We ran DFT-r2SCAN on the Zr-Tl-Sn compound Zr₁₂Tl₃Sn (space group Im3̄m, no. 229) and found that its volume is 22.3 Å³/atom.
We ran DFT-r2SCAN on a (110) slab of Hf-Nb-Fe compound HfNbFe₄ (space group F4̄3m, no. 216) and found that its surface energy is 2.70 J/m2.
When Ga4GeSb2Te (space group I-42m) is calculated with r2SCAN's bands fitted to HSE06's (with spin-orbit coupling), the band gap of the bands used, in HSE06 with spin-orbit coupling is 0.67 eV.
When the lanthanum tin oxide La₂SnO (space group Cmcm, no. 63) (temperature: 300) is calculated with Boltzmann equation in r2SCAN, the mean width of the phonons, as a share of their frequency, at 300 K by the Boltzmann equation in r2SCAN is 2.70 % and the share of the lattice thermal conductivity that is tunnelling between modes at 300 K by the Boltzmann equation in r2SCAN is 4.00 %.
We ran r2SCAN+rVV10 on the cadmium tin arsenide CdSn₂As₂ (space group R3̄m, no. 166) and found that its width of the hyperbolic range of photon energy is 0.00 eV, its chroma C* is 3, its lightness L* is 85, its redness a* is -3, its yellowness b* is 0.0 and its least plasma energy over polarisations is 4.13 eV.
When the Ti-Ag compound TiAg₂ (space group P4/nmm, no. 129) is calculated with isotropic Eliashberg theory in r2SCAN, the superconducting temperature by isotropic Eliashberg theory in r2SCAN, with any correction for spin-orbit coupling is 0.0 K.
We ran r2SCAN+rVV10 on the Pa-Au-Zn compound Pa₃Au₄Zn₂ (space group C2/m, no. 12) and found that its largest atomic moment is 0.87 μB, its magnetisation is 0.00 T, its size of the spin polarisation at Fermi level is 0.00 % and its lead of parallel spins over the best other order is -7 meV per magnetic atom.
We ran r2SCAN, for the best-conducting or the mean polarisation on the yttrium germanide Y₁₁Ge₁₀ (space group I4/mmm, no. 139) (remark: above a zero of ε1 at 3.66 eV that is too damped to count) and found that its energy of the lowest plasmon for the best-conducting or the mean polarisation is 15.04 eV.
When the Mn-Ga-Al compound Mn₃Ga₂Al₂ (space group I4/mmm, no. 139) is calculated with DFT-r2SCAN, the formation energy is -0.20 eV/atom.
When the lead zirconium oxide PbZrO₃ (space group Amm2, no. 38) is calculated with DD-RSH-CAM with spin-orbit coupling, the calculated excess of the least direct gap over the band gap by DD-RSH-CAM is 0.35 eV.
When the Y-Fe-Al compound YFe₂Al₁₀ (space group Cmcm, no. 63) is calculated with DFT (LDA), the volume is 14.8 Å³/atom.
We ran G0W0 with spin-orbit coupling on ZnTeO₄ (space group Pbcn, no. 60) and found that its calculated band gap is 3.62 eV.
When Sr2IrO4 (space group I4/mmm) is calculated with DFT-r2SCAN, the density is 7.39 g/cm³, the energy above competing phases is 27 meV/atom and the states at Fermi level is 0.29 per eV per atom.
When RbSbBrF₃ (space group P1̄, no. 2) is calculated with HSE06+D3, the volume is 21.7 Å³/atom. Measurements on RbSbBrF3 (P-1) find a volume of 22.29 Å³/atom (diffraction).
We ran DFT-r2SCAN on the barium nickel silicide Ba₂Ni₅Si₄ (space group C2/m, no. 12) and found that its density is 5.62 g/cm³, its energy above competing phases is 8 meV/atom, its cohesive energy is 4.74 eV/atom and its states at Fermi level is 0.48 per eV per atom.
We ran DFT-r2SCAN on monoclinic Nb₆C₅ and found that its phonon-limited resistivity at 300 K is 34.5 μΩ cm.